First-principles data

Within PBE, TaNbAg2 (P4/mmm) is found to have a ⟨v_F⟩ of 4.729 10⁵ m/s. When CaC2 (P-1) is measured, the volume is 16.32 Å³/atom (diffraction). Within PBEsol, CaC2-I (#139) is found to have a volume per atom of 15.5 A^3/atom. Within r2SCAN, Ti2PtAl (P3m1) (on the lattice of Ti2CuAl) (remark: doubtful) is found to have a ⟨v_F⟩ of 2.919 10⁵ m/s. Within PBE, HfV2NbN4 (#187) is found to have an electronic density of states near the Fermi level (within about 0.2 eV) of 0.285 states/eV per atom. In the lab, KCl (Fm-3m) at ambient pressure shows a = 6.29 Å (298 K) and a density of 1.988 g/cm³ (single crystal, given as specific gravity). Within PBEsol, KCl (at 8 GPa) is found to have a cell length a of 5.772 Å, a calculated density of 2.575 g/cm³, a mean nearest-neighbor separation of 2.886 Å, a minimum first-shell coordination distance d_min of K of 2.886 Å, a first-shell K bond distance (max.) of 2.886 Å and a volume strain ε_V of -21.14 %. Measurements on unstrained TiN (Fm-3m) find a volume of 9.51 Å³/atom (diffraction). TiN (+2% uniaxial strain along [111]) was studied in GFN1-xTB (tight binding), where its volume per atom equals 9.2 A^3/atom. rock-salt SrTe (Fm-3m) was studied in WC, where its m_h* (harmonic average over directions) equals 0.328 m₀. Experiment gives NaTiS2 (R-3m) a volume of 17.87 Å³/atom (diffraction). Within LDA, NaTiS2 (R-3m) is found to have a volume per atom of 16.9 A^3/atom. Within PBEsol, Si2GeSn (#115) (-1% biaxial strain in the (001) plane) is found to have a Debye temperature derived from elastic moduli of 374.4 K. Within r2SCAN, CsCl-type PdCa is found to have a λ of 0.137 and an electron mean free path λ (300 K) of 24.32 nm. Within PBEsol on HSE06 bands with spin–orbit coupling, InB3N4 (#215) is found to have an orientation-averaged electron mobility at 300 K of 85.35 cm²/(V s), a μ_n (∥ strain plane, avg., 300 K) of 85.35 cm²/(V s) and a μ_e,⊥(300 K) along the strain-plane normal of 85.35 cm²/(V s). BeZnS2 (#115) was studied in PBEsol (remark: without LO-TO splitting), where its highest optical phonon frequency at Γ equals 565 cm-1.